Crystal  Symmetry  System  Method  Result  experiment
Ge7Si2Sn3  Cm  -  r²SCAN  a-axis lattice constant 15.43 Å; unit-cell edge length b 4.108 Å; lattice parameter c 9.882 Å; ρ_calc 5.078 g/cc; avg. NN distance r_NN 2.488 Å; angle β between the conventional lattice vectors a and c 105.9 degrees  -
Cd3Hg2Zn3S8  P3m1  -  r²SCAN  a-axis lattice constant 4.018 Å; lattice parameter c 26.69 Å; ρ_calc 5.301 g/cc; avg. NN distance r_NN 2.436 Å; minimum distance from Zn to its nearest neighbors 2.320 Å; maximum first-shell Zn–neighbour separation r_max 2.423 Å  -
Se3Zr  P2_1/m  -  HSE06+D3  a-axis lattice constant 5.400 Å; unit-cell edge length b 3.747 Å; lattice parameter c 9.641 Å; ρ_calc 5.631 g/cc; avg. NN distance r_NN 2.529 Å; angle β between the conventional lattice vectors a and c 97.25 degrees  a = 5.415, b = 3.753 Å (monoclinic quasi-1D Se3Zr, 300 K, powder XRD, on the paper's own axes)
As3Ga2In4Sb3  P-4m2  -  r²SCAN  a-axis lattice constant 4.373 Å; lattice parameter c 18.66 Å; ρ_calc 5.532 g/cc; avg. NN distance r_NN 2.644 Å  -
Br2IRb  R-3m  uniaxial [0001] strain of +1.2%  HSE  a-axis lattice constant 5.585 Å; lattice parameter c 24.72 Å; ρ_calc 2.777 g/cc; avg. NN distance r_NN 2.910 Å; minimum distance from I to its nearest neighbors 2.707 Å; maximum first-shell I–neighbour separation r_max 2.707 Å  unstrained Br2IRb (phase not stated): density 3.84 g/cm³
MgPb3S3Se  R3m  +4.5% biaxial strain in the (0001) plane  r²SCAN  a-axis lattice constant 4.289 Å; lattice parameter c 39.38 Å; ρ_calc 6.519 g/cc; avg. NN distance r_NN 2.937 Å; minimum distance from S to its nearest neighbors 2.798 Å; maximum first-shell S–neighbour separation r_max 3.030 Å  -
Cd3SeTe4Zn2  Cm  at 3 GPa  HSE  a-axis lattice constant 14.44 Å; unit-cell edge length b 4.357 Å; lattice parameter c 10.77 Å; ρ_calc 5.951 g/cc; avg. NN distance r_NN 2.617 Å; minimum distance from Zn to its nearest neighbors 2.444 Å  -
rhombohedral LiNiO2  -  at 8 GPa  r²SCAN  a-axis lattice constant 2.819 Å; lattice parameter c 13.73 Å; ρ_calc 5.146 g/cc; avg. NN distance r_NN 1.963 Å; minimum distance from O to its nearest neighbors 1.935 Å; maximum first-shell O–neighbour separation r_max 2.047 Å  LiNiO2 (hexagonal layered, R-3m) at ambient pressure: a = 2.885, c = 14.2 Å; LiNiO2 (rhombohedral CsCl2I type, R-3m) at ambient pressure: density 4.81 g/cm³
monoclinic benzene (C6H6)  -  at 1 GPa  HSE06+D3  a-axis lattice constant 5.473 Å; unit-cell edge length b 5.418 Å; lattice parameter c 7.562 Å; ρ_calc 1.234 g/cc; avg. NN distance r_NN 1.082 Å; minimum distance from C to its nearest neighbors 1.082 Å  -
Si5Sn  P3m1  -  r²SCAN  a-axis lattice constant 3.956 Å; lattice parameter c 19.73 Å; ρ_calc 3.219 g/cc; avg. NN distance r_NN 2.407 Å  -
CsMg2Cd2As3  Pmmm  -  r²SCAN  a-axis lattice constant 4.473 Å; unit-cell edge length b 4.504 Å; lattice parameter c 10.91 Å; ρ_calc 4.767 g/cc; avg. NN distance r_NN 2.836 Å  -
Hf3Se9TeTi2  P3m1  uniaxial [11-20] strain of -3%  r²SCAN+D3(BJ)  a-axis lattice constant 3.682 Å; lattice parameter c 31.15 Å; ρ_calc 6.797 g/cc; avg. NN distance r_NN 2.614 Å; minimum distance from Te to its nearest neighbors 2.778 Å; maximum first-shell Te–neighbour separation r_max 2.801 Å  -
MoWIr6Ge8  R3  at 16 GPa  r²SCAN  a-axis lattice constant 6.821 Å; lattice parameter c 16.75 Å; ρ_calc 14.87 g/cc; avg. NN distance r_NN 2.469 Å; minimum distance from Ir to its nearest neighbors 2.467 Å; maximum first-shell Ir–neighbour separation r_max 2.500 Å  -
Ge4LaNi2Y  Amm2  +0.75% biaxial strain parallel to (001)  r²SCAN  a-axis lattice constant 4.206 Å; unit-cell edge length b 4.249 Å; lattice parameter c 16.64 Å; ρ_calc 7.102 g/cc; avg. NN distance r_NN 2.545 Å; minimum distance from La to its nearest neighbors 3.189 Å  -
Al7CoNb2Ti2  Imm2  -  r²SCAN  a-axis lattice constant 3.917 Å; unit-cell edge length b 3.928 Å; lattice parameter c 23.99 Å; ρ_calc 4.763 g/cc; avg. NN distance r_NN 2.715 Å  -
F6Mn2Pb  P-31m  FM spin arrangement  r²SCAN  a-axis lattice constant 5.575 Å; lattice parameter c 5.166 Å; ρ_calc 5.149 g/cc; avg. NN distance r_NN 2.155 Å  -
As2CuGa3Se2  P-4m2  -  r²SCAN  a-axis lattice constant 3.980 Å; lattice parameter c 11.27 Å; ρ_calc 5.404 g/cc; avg. NN distance r_NN 2.427 Å  -
H16Na2O12S  P-1  +0.75% biaxial strain parallel to (001)  HSE06+D3  a-axis lattice constant 7.938 Å; unit-cell edge length b 8.130 Å; lattice parameter c 8.164 Å; ρ_calc 1.814 g/cc; avg. NN distance r_NN 1.145 Å; minimum distance from Na to its nearest neighbors 2.336 Å  -
CaGe2O8Pb3  C2  uniaxial [010] strain of +1%  HSE  a-axis lattice constant 6.963 Å; unit-cell edge length b 9.942 Å; lattice parameter c 6.950 Å; ρ_calc 7.098 g/cc; avg. NN distance r_NN 1.934 Å; minimum distance from Ca to its nearest neighbors 2.369 Å  -
Br2I2OW  P-1  -  r²SCAN+rVV10  a-axis lattice constant 3.785 Å; unit-cell edge length b 6.883 Å; lattice parameter c 7.090 Å; ρ_calc 5.964 g/cc; avg. NN distance r_NN 2.352 Å  -
Mn3Pt4Ni  Cmmm  -  GGA-PBEsol  a-axis lattice constant 7.361 Å; unit-cell edge length b 7.696 Å; lattice parameter c 3.839 Å; ρ_calc 15.33 g/cc; avg. NN distance r_NN 2.653 Å; minimum distance from Mn to its nearest neighbors 2.649 Å  -
C2SiZr  P3m1  -1.5% biaxial strain parallel to (0001)  r²SCAN  a-axis lattice constant 3.305 Å; lattice parameter c 27.74 Å; ρ_calc 4.535 g/cc; avg. NN distance r_NN 1.960 Å; minimum distance from Si to its nearest neighbors 1.850 Å; maximum first-shell Si–neighbour separation r_max 1.991 Å  -
AgAl2S4  P-42m  +1.5% biaxial strain parallel to (001)  r²SCAN  a-axis lattice constant 5.131 Å; lattice parameter c 5.944 Å; ρ_calc 3.078 g/cc; avg. NN distance r_NN 2.305 Å; minimum distance from Ag to its nearest neighbors 2.509 Å; maximum first-shell Ag–neighbour separation r_max 2.509 Å  -
ordered Sc0.5Al0.5N  Cm  -  r²SCAN  a-axis lattice constant 13.22 Å; unit-cell edge length b 3.053 Å; lattice parameter c 6.103 Å; ρ_calc 4.154 g/cc; avg. NN distance r_NN 2.055 Å; angle β between the conventional lattice vectors a and c 103.3 degrees  -